{"compound": "FeO", "space_group": "P63/mmc", "measured": "FeO (R-3m): volume = 10.04 Å³/atom (12 K, diffraction)", "method": "PBEsol", "remark": "doubtful", "V/N [Å³/atom]": 11}
{"compound": "S2Sc2Te", "space_group": "Immm, orthorhombic", "system": "+1.5% biaxial strain in the (001) plane", "method": "PBEsol", "V/N [Å³/atom]": 25}
{"compound": "InPS", "space_group": "C2/m", "method": "rev-vdW-DF2", "V/N [Å³/atom]": 25}
{"compound": "PdV5", "space_group": "P4/mmm, tetragonal", "method": "r2SCAN", "V/N [Å³/atom]": 14}
{"compound": "Au6Sn5", "space_group": "C2/c", "method": "PBEsol", "V/N [Å³/atom]": 22}
{"compound": "SeZn", "space_group": "P6_3/mmc, hexagonal", "measured": "SeZn (F-43m): volume = 22.76 Å³/atom (diffraction)", "method": "PBEsol", "V/N [Å³/atom]": 19}
{"compound": "MgSc2Te4", "space_group": "Ama2, orthorhombic", "method": "PBEsol", "V/N [Å³/atom]": 35}
{"compound": "CsO2Rb", "space_group": "C222_1, orthorhombic", "system": "C2 order with 75% unlike pairs", "method": "r2SCAN", "V/N [Å³/atom]": 24}
{"compound": "Pt8Zr", "space_group": "I4/mmm, tetragonal", "method": "r2SCAN", "V/N [Å³/atom]": 16}
{"compound": "F6InIr", "space_group": "R-3, rhombohedral", "method": "PET-MAD-S 1.6 (machine-learned potential)", "V/N [Å³/atom]": 13}
{"compound": "CdMoTi2", "space_group": "P4/mmm, tetragonal", "method": "LDA", "V/N [Å³/atom]": 16}
{"compound": "Bi2SbTe4", "space_group": "Imma, orthorhombic", "method": "PET-OMat-S (machine-learned potential)", "V/N [Å³/atom]": 36}
{"compound": "InSnSb", "space_group": "P63mc", "method": "r2SCAN", "V/N [Å³/atom]": 30}
{"compound": "GaCu2Ag", "space_group": "P4/mmm", "method": "HSE12s", "V/N [Å³/atom]": 14}
{"compound": "MgNi2Sb", "space_group": "Fm-3m", "measured": "volume = 13.84 Å³/atom (diffraction)", "method": "r2SCAN", "V/N [Å³/atom]": 14}
{"compound": "CdHgMgTe4Zn", "space_group": "Pmm2, orthorhombic", "system": "-1% uniaxial strain along [010]", "method": "r2SCAN", "V/N [Å³/atom]": 33}
{"compound": "C3CrN3Nb5", "space_group": "P3m1, trigonal", "method": "PBEsol", "V/N [Å³/atom]": 10}
{"compound": "AsGaInP", "space_group": "Pmn2_1, orthorhombic", "method": "MACE-MPA-0 (machine-learned potential)", "V/N [Å³/atom]": 25}
{"compound": "GaNi5P", "space_group": "P4/mmm, tetragonal", "method": "LDA", "V/N [Å³/atom]": 11}
{"compound": "AgCuMgSe4Si", "space_group": "I-4, tetragonal", "method": "r2SCAN", "V/N [Å³/atom]": 23}
{"compound": "As3Ga7P3Sb", "space_group": "Imm2, orthorhombic", "method": "PET-OMAD-S (machine-learned potential)", "V/N [Å³/atom]": 22}
{"compound": "LaNi2Ga", "space_group": "P63/mmc", "method": "HSE06", "V/N [Å³/atom]": 18}
{"compound": "IrSe4Sn", "space_group": "P2/m, monoclinic", "method": "HSE06+D3(BJ)", "V/N [Å³/atom]": 21}
{"compound": "trirutile O6Ta2V", "system": "+2% biaxial strain in the (001) plane", "measured": "unstrained O6Ta2V (P42/mnm): volume = 11.05 Å³/atom (diffraction)", "method": "PBEsol", "remark": "not the ground state", "V/N [Å³/atom]": 12}